Simulation summary

Crystal  Space group  Case  experiment  Theory  Remark  Result
Co$_{2}$P$_{2}$O$_{7}$  P2$_{1}$/c, no. 14  neutral O monovacancy (VO) (site 4 of 4), 44-atom simulation cell  -  PBEsol  not the ground state; doubtful  theoretical width of the largest electronic gap close to E$_{F}$ 0.439 eV
CeCu2Si2  I4/mmm  (100) surface, 6.0 Å film  -  PBEsol  -  work function 4.04 eV
Hg$_{4}$SSe$_{2}$Te  I$\bar{4}$2m, no. 121  neutral interstitial H atom (H$_\text{i}$), 32-atom simulation cell  -  HSE06  -  theoretical E$_{LUMO}$ − E$_{HOMO}$ 0.000 eV
(110) AgTeF$_{6}$ surface  Fm$\bar{3}$m, no. 225  9.1 Å thick film  -  PBEsol  -  DOS near E$_{F}$ (about ±0.2 eV) 0.152 states/eV per atom
MgCu$_{4}$In  F$\bar{4}$3m, no. 216  -  a = 7.059 Å (diffraction)  r2SCAN  -  lattice parameter a 6.986 Å
MgAu$_{6}$  P4/mmm, no. 123  neutral Mg monovacancy (VMg), 28-atom simulation cell  -  r2SCAN+SOC  -  DOS near E$_{F}$ (about ±0.4 eV) 0.262 states/eV per atom
Hg2Zn3S4Se  I-4m2  (100) surface, 7.9 Å film  -  r2SCAN  -  EA 4.31 eV
TiPtS$_{2}$Se$_{2}$  Pm, no. 6  neutral Se antisite on the Pt site (SePt), vs. pure elements, 24 atoms/cell  -  MS0  doubtful: it includes the strain energy of another functional's geometry  ΔE$_{f}$ 2.21 eV